Formula, Space group, System, measured, Method, Remark, Result
MgBeSi2As4, I-4, -1% biaxial strain in the (001) plane, -, MACE-MPA-0 (machine-learned potential), -, volume 21.6 Å³/atom
W2CoAl3, No. 166, (0001)-plane biaxial strain: -3%, -, GGA-PBEsol, -, "density of states within about 0.2 eV of the Fermi level 0.303 states/eV per atom; energy relative to the unstrained cell 35.84 meV/atom; mean in-plane stress, positive in tension -14.86 GPa"
NiCd6, No. 166, using the NiAg6 cell parameters, -, SCAN+rVV10, -, density of states within about 0.2 eV of the Fermi level 0.209 states/eV per atom
K7AgO4, No. 44, -, -, DFT-LDA, -, calculated smallest direct gap 0.438 eV
Pb2SnTi3O9, No. 123, -, -, PBE0, -, calculated smallest direct gap 3.076 eV
Ga2As2Se3Te3, No. 10, using the Ga2Sb2Se3Te3 cell parameters, -, r2SCAN+D3(BJ), -, elastic Debye temperature 157.1 K
WTeO6, P-3, -, -, DFT-LDA, doubtful: it includes the strain energy of another functional's geometry, energy of formation -1.77 eV/atom
TaPtSi, No. 62, (001)-plane biaxial strain: -0.75%, -, r²SCAN, -, longest distance from Pt to its first shell of neighbours 2.469 Å; strain normal to the (001) plane 0.795 %
GaBSi4P2, No. 82, -, -, PET-MAD-S 1.6 (machine-learned potential), -, volume 17.4 Å³/atom
Ir2CoAl2, No. 139, -, -, HSE, -, density of states within about 0.2 eV of the Fermi level 0.198 states/eV per atom; spin polarisation near the Fermi level 37.01 %; largest spin moment on one atom 2.547 μB
HgF, I4/mmm, at 1.5 GPa, HgF (I4/mmm) at ambient pressure: volume 18.25 Å³/atom (diffraction), HSE06+D3, -, volume 18.3 Å³/atom
ScAu4As2, P42/mnm, on the lattice of ScCu4As2, -, GGA-PBEsol, -, density of states within about 0.4 eV of the Fermi level 0.292 states/eV per atom
NdAs2O4Cl, P4/mmm, -, -, PBEsol+SOC, "doubtful: the average over energy may be far from the value at the Fermi level itself, and can even change the other way", density of states within about 0.2 eV of the Fermi level 0.704 states/eV per atom
chalcopyrite silver gallium telluride, -, uniaxial [110] strain of +1%, unstrained AgGaTe2 (I-42d): volume 29.51 Å³/atom (diffraction), r²SCAN, -, volume 30.7 Å³/atom
Cd4ZnSTe4, No. 160, -, -, GGA-PBEsol, -, calculated band gap 0.30 eV
21R-silicon carbide, -, uniaxial [1-100] strain of -3%, -, GGA-PBEsol, -, "energy relative to the unstrained cell 13.85 meV/atom; uniaxial stress, positive in tension -14.24 GPa"